{"formula": "K2Ca3Br8", "sg": "C2/m", "xc": "HSE06 hybrid DFT", "calculated minimum direct band gap [eV]": 5.95}
{"formula": "Sr2OTe", "sg": "P4/nmm", "xc": "the RPA on the rivals' mixture (on r²SCAN's orbitals)", "RPA energy relative to competing phases [meV/atom]": 8}
{"formula": "Nb2B3", "sg": "Cmcm", "case": "(151) surface", "xc": "r2SCAN meta-GGA", "WF [eV]": 3.93}
{"formula": "Ca4IrO6", "sg": "R-3c, #167", "xc": "HSE06 hybrid DFT", "remark": "the magnetic order is undecided", "largest atom-resolved magnetic moment [μB]": 0.50, "μ_0M_s [T]": 0.08, "energy change from FM to the most stable non-FM ordering [meV per magnetic atom]": -1, "measured": "ordered moment 0.42 μB (for Ir, 4 K, neutron powder diffraction)"}
{"formula": "As2Te2Se", "sg": "R-3m", "xc": "HSE06 hybrid DFT", "calculated minimum direct band gap [eV]": 1.10}
{"formula": "Sr3Fe2O5Br2", "sg": "I4/mmm, #139", "xc": "HSE06+D3", "magnetic moment per atom [Bohr magnetons per atom]": 0.00}
{"formula": "La4BiTe3", "sg": "I4/mmm, #139", "xc": "r²SCAN+rVV10", "D_calc [g/cm³]": 6.92, "energy relative to the most stable decomposition products [meV/atom]": 0, "atomization energy per atom [eV/atom]": 5.09, "D(EF) [per eV per atom]": 0.57}
{"formula": "RhAg8", "sg": "I4/mmm, #139", "xc": "r2SCAN meta-GGA", "B0 [GPa]": 115}
{"formula": "KNaS2O7", "sg": "P-1, #2", "case": "(010)-oriented surface", "xc": "r²SCAN+rVV10", "ionisation energy [eV]": 7.53}
{"formula": "CoPt3O6", "sg": "Cmmm", "xc": "HSE06 hybrid DFT", "calculated energy band gap [eV]": 1.28}
{"formula": "Sr3As4", "sg": "Fdd2, #43", "xc": "r²SCAN+rVV10", "B0 [GPa]": 43}
{"formula": "KLiZrS3", "sg": "Cmcm", "xc": "derived from DFT (r²SCAN)", "r2SCAN mean-field band gap underlying one-shot GW [eV]": 1.67}
{"formula": "Lu5Pt4", "sg": "Pnma, #62", "xc": "r2SCAN meta-GGA", "G [GPa]": 24, "Young modulus [GPa]": 68}
{"formula": "Ca2ZrO4", "sg": "Pbam, #55", "xc": "r2SCAN meta-GGA", "G [GPa]": 74, "Young modulus [GPa]": 187}
{"formula": "sodium lanthanum oxide", "sg": "I41/amd, #141", "xc": "r2SCAN meta-GGA", "B0 [GPa]": 87}
{"formula": "TiFeCoSi", "sg": "F-43m, #216", "xc": "r2SCAN meta-GGA", "B0 [GPa]": 210}